Computed values

HoCoCd2Ga3 (space group P-4m2), -3% biaxial strain in the (001) plane by PBE => lattice parameter a 4.233 Å, unit-cell parameter c 7.404 Å, density 8.236 g/cm³, ⟨d$_{NN}$⟩ 2.668 Å, minimum distance from Cd to its nearest neighbors 2.594 Å, largest Cd–ligand distance in the first coordination shell 3.054 Å
Mg5Cd3S8 (space group P-42m) by PBEsol => density 3.181 g/cm³, ⟨d$_{NN}$⟩ 2.460 Å, lattice parameter a 5.727 Å, unit-cell parameter c 11.38 Å
AlGa$_2$PAs$_2$ (space group I$\bar{4}$m2, #119), -2.4% biaxial strain in the (100) plane by PBEsol => directionally averaged hole effective mass (harmonic mean) 0.193 m₀, strain energy 13.25 meV per atom, avg. in-plane stress (+ = tension) -4.027 GPa
Al$_3$GaP$_3$As (space group Cm, #8), -1% biaxial strain in the (001) plane by GLLB-SC => calculated direct gap E$_g$,dir 2.734 eV
WNb$_6$C$_2$N$_5$ (space group P3m1, #156), +1.5% biaxial strain in the (0001) plane by AM05 => electronic DOS in a window of about ±0.4 eV centered on the Fermi energy 0.305 states/eV per atom
MnEuO$_2$ (space group R$\bar{3}$m, #166) by MACE-MPA-0 (machine-learned potential) (remark: not the ground state) => average volume per atom 14.1 Å^3/atom
BiNbLi$_2$O$_6$ (space group R3, #146), +4.5% biaxial strain in the (0001) plane by PBEsol => out-of-plane strain ε$_⊥$ for the (0001) orientation -1.220 %
Zn$_2$CaSb$_2$ (space group P$\bar{3}$m1, #164), at 2 GPa by PBEsol => calculated E$_g$ 0.00 eV; vs expt.: Zn2CaSb2 (P-3m1) at ambient pressure: band gap = 0.26 eV (polycrystal, thermal gap from the Seebeck maximum)